HSE06 run on LiGaTi₂O₆ [R3, rhombohedral] finished: computed band gap = 4.86 eV
r2SCAN+rVV10 run on VGa₃Sb₄ [P-43m, cubic] finished: computed band gap = 0.74 eV
r2SCAN run on Li3MgSbO5 [P-1] finished: computed band gap = 4.31 eV
DD-r2SCANH with spin-orbit coupling run on Lu₄In₂O₉ [P-3c1, trigonal] finished: computed band gap = 5.31 eV
HSE06 run on RbBaSb [Pnma, orthorhombic] finished: computed band gap = 1.28 eV
HSE06 run on Li2BeSiS4 [I-42m] finished: computed band gap = 3.67 eV
r2SCAN run on Fe₃Co₂Ir₃ [R-3m, rhombohedral] finished: computed band gap = 0.00 eV
r2SCAN run on CdGa4ON4 [P63mc] finished: computed band gap = 1.43 eV
r2SCAN+rVV10 run on ordered YTe₀.₇₅Se₀.₂₅ [P-3m1, trigonal] finished: computed band gap = 0.00 eV
HSE06 run on Zn₃Be₂Te₅ [C2, monoclinic] finished: computed band gap = 2.79 eV; vs experiment: Zn3Be2Te5 (alloy, F-43m): smallest direct gap 2.97 eV (film, doped, 295 K, optical absorption edge)
HSE06 run on LiGeB₆ [Cmce, orthorhombic] finished: computed band gap = 2.60 eV
HSE06 run on BiSb₇O₁₉ [Pc, monoclinic] finished: computed band gap = 1.62 eV
HSE06 run on La₃CBr₆ [P-1, triclinic] finished: computed band gap = 1.17 eV
r2SCAN+rVV10 run on ordered Mg₀.₅Cd₀.₅S [P3m1, trigonal] finished: computed band gap = 1.82 eV
HSE06 run on ordered Hg₀.₂₅Cd₀.₇₅Se [P-43m, cubic] finished: computed band gap = 1.06 eV
HSE06 run on MgCN₂ [I-42d, tetragonal] finished: computed band gap = 5.15 eV
DD-r2SCANH with spin-orbit coupling run on NaSnBr₃ [R3c, rhombohedral] finished: computed band gap = 3.70 eV
HSE06 run on K₃Cu₂MgF₉ [Cmcm, orthorhombic] finished: computed band gap = 4.23 eV
r2SCAN run on Li₃Pd₂CuH₉ [P4/mmm, tetragonal] finished: computed band gap = 0.00 eV
HSE06+D3 run on LiBaAgSiTe₄ [I-4, tetragonal] finished: computed band gap = 0.76 eV
HSE06 run on PtGa₂GeS₄ [P1, triclinic] finished: computed band gap = 1.96 eV
HSE06 run on PaTa₂B₃O₁₂ [I4₁/amd, tetragonal] finished: computed band gap = 4.67 eV
HSE06 run on GdScO₃ [Pnma, orthorhombic] finished: computed band gap = 6.19 eV
HSE06 run on ordered CaSn₀.₅Ge₀.₅Te₂ [Cmmm, orthorhombic] finished: computed band gap = 0.81 eV